Simulation summary

Formula; Symmetry; System; Method; Result; observed
Au4Ag2Cd3; C2/m, #12; (010) plane strained biaxially by -2.4%; r2SCAN; "lattice constant a 9.353 Å; lattice constant b 3.154 Å; lattice constant c 11.62 Å; density 13.32 g/cm³; mean distance to the nearest neighbour 2.800 Å; shortest distance from Cd to its first shell of neighbours 2.733 Å"; -
C5FeO5; C2/c, #15; (001) plane strained biaxially by +1%; HSE06+D3; "lattice constant a 11.85 Å; lattice constant b 6.812 Å; lattice constant c 9.223 Å; density 1.841 g/cm³; mean distance to the nearest neighbour 1.203 Å; shortest distance from Fe to its first shell of neighbours 1.783 Å"; C5FeO5 (C2/c): a = 11.71, b = 6.8, c = 9.28 Å (X-ray diffraction, on the paper's own axes)
LiY2RuO6; C2/m, #12; under an applied pressure of 10 GPa; HSE06; "lattice constant a 9.299 Å; lattice constant b 5.202 Å; lattice constant c 5.320 Å; density 6.039 g/cm³; mean distance to the nearest neighbour 1.966 Å; shortest distance from O to its first shell of neighbours 1.907 Å"; -
Ga7AlTe3Se5; P3m1; -0.75% biaxial strain in the (0001) plane; r2SCAN+D3(BJ); "lattice constant a 3.848 Å; lattice constant c 32.97 Å; density 5.076 g/cm³; mean distance to the nearest neighbour 2.482 Å; shortest distance from Te to its first shell of neighbours 2.602 Å; longest distance from Te to its first shell of neighbours 2.605 Å"; -
CsInMo2O8; P-3m1, #164; -2.4% uniaxial strain parallel to [11-20]; HSE06; "lattice constant a 5.885 Å; lattice constant c 8.380 Å; density 3.816 g/cm³; mean distance to the nearest neighbour 1.904 Å; shortest distance from Cs to its first shell of neighbours 3.283 Å; longest distance from Cs to its first shell of neighbours 3.507 Å"; -
Ti4SnS10; C2/m, #12; (001) plane strained biaxially by +2.4%; HSE06+D3; "lattice constant a 13.48 Å; lattice constant b 3.529 Å; lattice constant c 13.27 Å; density 3.318 g/cm³; mean distance to the nearest neighbour 2.404 Å; shortest distance from Ti to its first shell of neighbours 2.345 Å"; -
Sr3LiPd3; Cmcm, #63; -; r2SCAN; "lattice constant a 4.403 Å; lattice constant b 11.14 Å; lattice constant c 14.47 Å; density 5.511 g/cm³; mean distance to the nearest neighbour 2.881 Å; shortest distance from Sr to its first shell of neighbours 3.114 Å"; -
LiMgLa2Ru2Si4; C222; +1.5% biaxial strain in the (001) plane; r2SCAN; "lattice constant a 6.037 Å; lattice constant b 10.58 Å; lattice constant c 5.877 Å; density 5.518 g/cm³; mean distance to the nearest neighbour 2.609 Å; shortest distance from Mg to its first shell of neighbours 2.552 Å"; -